Computed values

Within LDA, As1 K3 in P6₃/mmc, hexagonal (on the lattice of K3P) is found to have a G_Hill of 10.79 GPa, a Hill Young's modulus E_H of 28.07 GPa, an elastic tensor component C11 of 43.11 GPa, an elastic tensor component C12 of 20.61 GPa, an elastic tensor component C13 of 8.86 GPa and an elastic tensor component C33 of 48.53 GPa.

B4 Cr4 Fe1 Mn1 in P4/m, tetragonal (+1.5% uniaxial strain along [001]) was studied in WC, where its total magnetic moment per atom equals 0.32 Bohr magnetons per atom.

Within WC, Cu2AuSn in Fm-3m (on the lattice of Cu2CoSn) is found to have a D(E) averaged from about 0.2 eV below to about 0.2 eV above E_F of 0.195 states/eV per atom and a Fermi velocity averaged over the Fermi surface of 13.18 10⁵ m/s.

Within PBEsol, Bi1 Li1 O3 in R3̄, rhombohedral is found to have an electron band mass of 0.35 mₑ.

ordered Ga₀.₅Al₀.₅Sb₀.₂₅As₀.₇₅ in Cm, monoclinic (+0.75% biaxial strain in the (010) plane) was studied in PBE, where its longest Ga–neighbour distance in the first coordination sphere equals 2.656 Å and its strain along the (010) plane normal equals -0.393 %.

Cr1 Mo1 S6 in Fm3̄m, cubic was studied in PET-OMat-S (machine-learned potential), where its average volume per atom equals 24.1 Å³ per atom.

Within SevenNet-0 (machine-learned potential), LuNi2Ga2C in I4/mmm is found to have a min. optical phonon freq. at Γ (imag. as negative) of 67.79 1/cm.

B1 InN was studied in LDA, where its average volume per atom equals 12.4 Å³ per atom. When InN (P63mc) is measured, the volume is 15.39 Å³/atom (diffraction).

Within r2SCAN+D3(BJ), Cl2 Se3 in P2₁/c, monoclinic is found to have a crystallographic density D_x of 3.902 g/cm^3, a mean NN distance of 2.301 Å, an a of 6.969 Å, a lattice parameter b of 7.952 Å, a c of 10.85 Å and an angle between the a and c axes of the conventional cell of 119.3 deg.

Within mBJ, MnI2 in C2/m (remark: doubtful) is found to have an electron band mass of 1.56 mₑ.

Within PET-OMAD-S (machine-learned potential), MnP-type WP (+1.5% biaxial strain in the (001) plane) is found to have an average volume per atom of 14.5 Å³ per atom. As measured, unstrained WP (Pnma) has a volume of 14.39 Å³/atom (diffraction).

Cu3 Te3 Y1 in R3̄, rhombohedral was studied in LDA (remark: doubtful: it includes the strain energy of another functional's geometry), where its E_form equals -0.50 eV atom⁻¹.

ordered Ge₀.₅Si₀.₅O₂ in Cmmm, orthorhombic (+3% biaxial strain in the (001) plane) was studied in GW (G0W0 from PBEsol), where its calculated band-gap energy equals 5.13 eV.

Within LDA, Au1 Bi1 H4 in Cmmm, orthorhombic (at 1 GPa) is found to have a calculated band-gap energy of 0.00 eV.

Within TASK, AlGaN2 in P3m1 (-1.5% uniaxial strain along [1-100], other dimensions held) is found to have an electron band mass of 0.25 mₑ.

Within LDA, ordered WS₀.₅Se₁.₅ in P3m1, trigonal is found to have a calculated band-gap energy of 0.76 eV.

NiTe in P63/mmc (on the lattice of CrTe) was studied in PBEsol (remark: without LO-TO splitting), where its maximum zone-center phonon frequency (no LO-TO splitting) equals 103 1/cm.

Within PBE, Hg1 Pb1 Sc4 in P6̄m2, hexagonal is found to have an E_form of -0.36 eV atom⁻¹.

Ca1 Mg1 S2 in R3̄m, rhombohedral was studied in PET-MAD-S 1.6 (machine-learned potential), where its average volume per atom equals 20.3 Å³ per atom.

1T-TiSe₂ in P3̄m1, trigonal was studied in r2SCAN+rVV10, where its D(E) averaged from about 0.2 eV below to about 0.2 eV above E_F equals 0.198 states/eV per atom and its Fermi velocity averaged over the Fermi surface equals 3.428 10⁵ m/s.

Al1 Zr2 in I4/mcm, tetragonal was studied in LDA, where its calculated band-gap energy equals 0.00 eV. As measured, Al1 Zr2 (phase not stated) has a band gap of 0 eV (metallic, no gap).

Within PET-OMAD-S (machine-learned potential), As1 Ga2 In4 Sb5 in P3m1, trigonal (remark: without LO-TO splitting) is found to have a maximum zone-center phonon frequency (no LO-TO splitting) of 229 1/cm.

Cd4 Hg2 S1 Te5 in P3m1, trigonal was studied in PBE, where its a equals 4.617 Å, its c equals 22.59 Å, its crystallographic density D_x equals 6.056 g/cm^3, its mean NN distance equals 2.795 Å, its shortest Cd–neighbor distance in the first coordination shell equals 2.564 Å and its longest Cd–neighbour distance in the first coordination sphere equals 2.857 Å.

Within r2SCAN+SOC, body-centered tetragonal Sn in I4/mmm, tetragonal is found to have a D(E) averaged from about 0.4 eV below to about 0.4 eV above E_F of 0.523 states/eV per atom.

Within GLLB-SC, Al1 Ga5 P6 in P3m1, trigonal (-1% uniaxial strain along [1-100]) is found to have an orientationally averaged effective hole mass (harmonic average) of 0.310 mₑ.

ordered Ga₀.₇₅Al₀.₂₅N in Cm, monoclinic (+3% biaxial strain in the (100) plane) was studied in HSE06@PBE, where its calculated direct gap E_g,dir equals 2.997 eV. When Ga0.75Al0.25N (alloy, P63mc) is measured, the band gap is 3.95 eV (film, 106 nm, 300 K, spectroscopic ellipsometry).

Within PBE, Ni1 Sb1 Zn1 in F4̄3m, cubic is found to have a D(E) averaged from about 0.2 eV below to about 0.2 eV above E_F of 0.367 states/eV per atom and a Fermi velocity averaged over the Fermi surface of 8.653 10⁵ m/s.

Within PBE, ordered Zn₀.₅Cd₀.₅S₀.₂₅Se₀.₂₅Te₀.₅ in Pmm2, orthorhombic is found to have an electron band mass of 0.07 mₑ.

NbW3S8 in P-6m2 (-1.2% biaxial strain in the (0001) plane) was studied in revPBE (remark: doubtful: the average over energy may be far from the value at the Fermi level itself, and can even change the other way), where its D(E) averaged from about 0.4 eV below to about 0.4 eV above E_F equals 0.186 states/eV per atom.

Al1 O6 Pb2 Ta1 in P4/mmm, tetragonal was studied in MACE-MPA-0+D3(BJ) (machine-learned potential), where its E_form equals -2.41 eV atom⁻¹.

An ultrathin sheet of Cu2 S2 Se2 W1 (+0.8% biaxial strain in its plane) was studied in SevenNet-l3i5 (machine-learned potential), where its strain-induced change in total energy equals 0.719 meV per atom and its avg. in-plane σ_2D (tension > 0) equals 0.320 N/m.

Within LDA, Bi1 In1 S2 Te1 in Imm2, orthorhombic (at 2 GPa) is found to have a calculated band-gap energy of 0.65 eV.